First-principles data

DFT (r2SCAN) predicts that Sc4TeSe5 [C2] has a volume of 25.4 Å3/atom. DFT (r2SCAN) gives Cs2RuCl4Br2 [I4/mmm] a volume of 31.8 Å3/atom. LDA+U predicts that the francium cesium manganese bromide FrCsMn2Br6 [P-6m2] (remark: not the ground state) has a volume of 30.2 Å3/atom. r2SCAN+D3(BJ) gives the scandium telluride ScTe3 [Cmcm] a volume of 27.9 Å3/atom. DFT (PBEsol) gives intermetallic Nb16CuPt [Cmmm] a volume of 17.1 Å3/atom. DFT (r2SCAN) gives ordered MgSi0.5Ge0.5O3 [Cm] a volume of 10.7 Å3/atom. DFT (PBEsol) predicts that intermetallic Cu2Ag7 [P-31m] has a volume of 15.6 Å3/atom. DFT (PBEsol) gives the cobalt nickel platinum silicide CoNiPtSi3 [Pm] a volume of 12.2 Å3/atom. DFT (PBEsol) predicts that La5AgZn4 [P4/mmm] has a volume of 25.4 Å3/atom. PET-OMat-S (machine-learned potential) predicts that Cd3SnS2TeSe [Pmm2] has a volume of 24.5 Å3/atom. SCAN gives argutite (germanium(IV) oxide) a volume of 9.4 Å3/atom. Measurements on it find a volume of 9.21 Å³/atom (diffraction). PET-OMat-S (machine-learned potential) predicts that intermetallic Pd3AuIn [Cmcm] has a volume of 17.3 Å3/atom.